First-principles data

Crystal	Symmetry	System	Theory	Remark	Electron affinity [eV]	expt.
GeSb2Te4 (GST-124)	R3m	two-dimensional structure, 1L nanosheet	rev-vdW-DF2	doubtful	4.38	-
GeSiN2O	P21	(001) surface, 9.6 Å film	GGA-PBEsol	-	3.84	-
6R-plumbous iodide	-	two-dimensional structure, 1L nanosheet	r2SCAN+D3(BJ)	-	3.60	-
As2In4NP(11-20) surface	R3m	8.1 Å slab	GGA-PBEsol	-	4.45	-
Al2TeSe	R3m	sheet, 1 layer	HSE06@PBE	doubtful	3.53	-
CGe5Si2(11-20) surface	P3m1	9.4 Å slab	LDA	-	4.46	-
ZrNCl (zirconium chloronitride)	R-3m	two-dimensional structure, 1L nanosheet	LDA	-	5.05	-
Li2CaGeO4 (lithium calcium germanate)	I-42m	(100) facet, 10.3 Å slab	GGA-PBEsol	-	3.45	-
MoSSe	P3m1	sheet, 2 layers	PBE+D3(BJ)	-	4.59	-
β-indium(II) selenide	P6_3/mmc	two-dimensional structure, 1L nanosheet	PBE+D3(BJ)	-	4.36	InSe (layered, R3m): electron affinity = 4.45 eV (few layers)
GeO4Si(001) surface	P2_1	21.1 Å slab	HSE06@PBE	-	4.52	-
B2NP(11-20) surface	P3m1	8.7 Å slab	HSE06	-	3.43	-